Calculated properties

According to HSE06, GaGeAs (#156) has a calculated smallest valence-to-conduction band separation at the same k-point of 0.88 eV.

According to r2SCAN+rVV10, Zn2InPS2 (#29) has a formation enthalpy of -0.7 eV atom⁻¹.

At the r2SCAN level, TlSnF6 (#148) shows a net magnetization of 0.0 μ_B/atom.

According to r2SCAN, LaAl4Sb5 (P3m1) has an incompressibility of 51 GPa.

According to HSE06, half-Heusler HfCoSb (temperature: 300) has a HSE06 BTE lattice thermal conductivity κL in the best-conducting direction at 300 K of 23.39 W/m·K, a directionally averaged lattice thermal conductivity κL of the isotopically pure crystal at 300 K from the HSE06 phonon BTE of 23.81 W/m·K, a 4-phonon scattering normalised by total scattering for heat-transporting modes at 300 K (phonon Boltzmann equation, HSE06 hybrid DFT) of 3.4 %, a phonon mean free path at 50% cumulative lattice thermal conductivity at 300 K (BTE, HSE06) of 64.9 nm, a lattice thermal conductivity along the a axis at 300 K from the Boltzmann transport equation with HSE06 of 23.39 W/m·K and a lattice thermal conductivity along the b axis at 300 K from the Boltzmann transport equation with HSE06 of 23.39 W/m·K. Experiment gives it a thermal conductivity of 12 W/(m K) (polycrystal, 300 K, measured total).

According to r2SCAN, Ba6Hf5TiO18 (#12) has an incompressibility of 172 GPa.

According to r2SCAN, Sc4Sb3Se (#65) has a net magnetization of 0.0 μ_B/atom.

At the r2SCAN level, AlBO3 (#15) (remark: without LO-TO splitting) shows an ω_max(Γ) of 1444 1/cm.

According to r2SCAN+rVV10, Tl4TiO4 (#62) has a formation enthalpy of -1.6 eV atom⁻¹.

According to Boltzmann equation in PET-MAD, on a structure that the potential relaxed and DFT didn't, LiTlCuInTe4 (#82) (temperature: 300) has an average κL at 300 K (MLIP, BTE) of 3.93 W/m·K, a lattice thermal conductivity (LTC) along the highest-LTC direction, MLFF-based BTE, 300 K of 4.02 W/m·K, a lattice contribution to the thermal conductivity at 300 K, minimized over direction (Boltzmann equation, ML interatomic potential) of 3.75 W/m·K, a ratio of maximum to minimum directional lattice thermal conductivity at 300 K from the Boltzmann transport equation with a machine learning interatomic potential of 1.07, a direction-averaged LTC in the isotopically pure limit at 300 K (MLP-based phonon BTE) of 3.97 W/m·K and an average fractional linewidth Γ/ω at T = 300 K from the phonon BTE with an ML potential of 2.03 %.

At the r2SCAN+rVV10 level, the (100) surface of Rb2SnTe4 (P21/m) (remark: perhaps lowered by a distortion) shows a surface formation energy of 0.1 J m-2.

At the vdW-DF-cx level, MoTeSe (R3m) shows a mean atomic volume of 22 A^3/atom.